Calculated properties

RbAgHgTe2 in No. 119 | PBEsol | formation energy: -0.40 eV/atom
MgZn3Se4 in Cc | PET-OMAD-S (machine-learned potential) | bulk modulus: 57 GPa
C8H4I2O2 in No. 15 | r²SCAN+D3(BJ) | average electron effective mass: 1.32 mₑ
In3GaAsSb3 in No. 160, +0.8% biaxial strain in the (10-10) plane | PBEsol | strain perpendicular to the (10-10) plane: -0.651 %
C6Br4O6Ru2 in No. 12, +3.6% shear strain between [100] and [010] | optB88-vdW | computed direct gap E_g,dir: 2.355 eV
Sn2ZnCdTe4 in No. 156, +1% biaxial strain in the (0001) plane | sX-LDA | computed direct gap E_g,dir: 0.554 eV
Pd2Co3Pt2Ni in No. 119 | HSE06 | net magnetic moment μ: 1.14 μ_B/atom
Ag3AsO4 in C2/c | SevenNet-0 (machine-learned potential) | formation energy: -0.66 eV/atom [observed: Ag3AsO4 (P-43n): formation enthalpy = -0.821 eV per atom (at 298 K)]
B82 Ni2In | r2SCAN | density of states N(E) averaged over approximately E_F ± 0.2 eV: 0.643 states/eV per atom
WTa2Mo2C5 in No. 160 | GAM (remark: doubtful: it includes the strain energy of another functional's geometry) | formation energy: 0.41 eV/atom
V2Ru3Ir3 in No. 166, +5.4% shear strain between [0001] and [11-20] | HSE12s | computed energy gap: 0.00 eV
Ni3Fe in No. 194 | r2SCAN | mean atomic volume: 10.8 A^3/atom [observed: Ni3Fe (Pm-3m): volume = 11.14 Å³/atom (diffraction)]
IrCuAl2 in Cmme, at 1.5 GPa | HSE06 | density of states N(E) averaged over approximately E_F ± 0.2 eV: 0.048 states/eV per atom
HfNbO4 in No. 113 | mBEEF | mean atomic volume: 12.1 A^3/atom
Cs2AuBi in No. 63, -3% biaxial strain in the (100) plane | PBEsol | average electron effective mass: 0.54 mₑ
In3GaAl2As6 in No. 8, -1.2% biaxial strain in the (001) plane | r2SCAN | directionally averaged hole effective mass (harmonic mean): 0.150 mₑ | median energy of optical excitations: 4.229 eV | E_strained − E_unstrained: 2.748 meV per atom | mean in-plane stress (negative in compression): -1.439 GPa
MgZnO2 in No. 12 | r2SCAN | average electron effective mass: 0.30 mₑ
Bi2LaAlO6 in No. 123 | r2SCAN | reflectivity R(λ = 589 nm): 40.07 % | index of refraction n for 589 nm light: 3.948 | extinction coefficient κ (λ = 589 nm): 1.367 | index of refraction n for 193 nm light: 0.545 | extinction coefficient κ (λ = 193 nm): 1.054
monoclinic Cu2GeS3, -1% biaxial strain in the (100) plane | PBEsol | computed direct gap E_g,dir: 0.217 eV [observed: unstrained Cu2GeS3 (Cc): band gap = 1.59 eV (exciton photoluminescence)]
CsScSe2 in C2/c | LDA | average electron effective mass: 1.51 mₑ
CSi7 in No. 115 | MEAM (force field) | mean atomic volume: 17.6 A^3/atom
Zr3S2Se4 in P3m1 | rev-vdW-DF2 | mean atomic volume: 24.2 A^3/atom
SnBi2ZrO6 in No. 146, +3% shear strain between [0001] and [1-100] | r²SCAN+rVV10 | computed energy gap: 1.98 eV
MgNb2Pt4Zn in R-3m | PBEsol | density of states N(E) averaged over approximately E_F ± 0.2 eV: 0.723 states/eV per atom